First-principles data

When Sn2PO4Cl (space group Ama2) is calculated with PBEsol (remark: doubtful), the mean electron mass is 0.57 electron masses.
When HfZrO4 (space group Pc) is calculated with PBE, the mean electron mass is 1.61 electron masses.
We ran PBEsol on HfTiO4 (space group P21212) (remark: doubtful) and found that its mean electron mass is 3.71 electron masses.
When ZnSnO3 (space group Pnma) (on the lattice of CdSnO3) is calculated with r2SCAN, the mean electron mass is 0.19 electron masses.
When Mo4SeS7 (space group Cm) (+0.75% biaxial strain in the (001) plane) is calculated with GFN1-xTB (tight binding) (remark: doubtful: it relaxed to a cell whose proportions differ from the given one's by over 8%), the mean electron mass is 0.81 electron masses.
We ran PBE on Sc3InN4 (space group P21/m) (-0.75% uniaxial strain along [100]) and found that its mean electron mass is 0.48 electron masses.
We ran PBEsol on HfSnN2F2 (space group P-4m2) and found that its mean electron mass is 0.34 electron masses.
When Sr2ZrTiO6 (space group I4/m) (-1.5% biaxial strain in the (110) plane) is calculated with PBE (remark: doubtful: the result may have an error that comes from the set-up or the analysis), the mean electron mass is 0.76 electron masses.
When spinel CdRh2O4 (on the lattice of ZnRh2O4) is calculated with PBE, the mean electron mass is 0.51 electron masses.
When Ba2LaSbO6 (space group C2/m) is calculated with PBEsol, the mean electron mass is 0.57 electron masses.
We ran PBEsol on ScInN2 (space group Pmm2) (+1.5% biaxial strain in the (001) plane) and found that its mean electron mass is 0.19 electron masses.
When Al4TeSe2S (space group P3m1) (+2.25% shear strain between [1-100] and [11-20]) is calculated with PBE+D3(BJ), the mean electron mass is 0.44 electron masses.
When Ta3NbN4O4 (space group Cm) is calculated with r2SCAN (remark: doubtful), the mean electron mass is 1.26 electron masses.
We ran PBE on InGa4P5 (space group Imm2) (+4.5% uniaxial strain along [100], other dimensions held) and found that its mean electron mass is 0.07 electron masses.
We ran r2SCAN on LaBiAl2O6 (space group Imm2) and found that its mean electron mass is 0.38 electron masses.
Experiment gives unstrained ZnTe (F-43m) an electron mass of 0.13 m_e. When ZnTe (+2.4% biaxial strain in the (001) plane) is calculated with WC, the mean electron mass is 0.06 electron masses.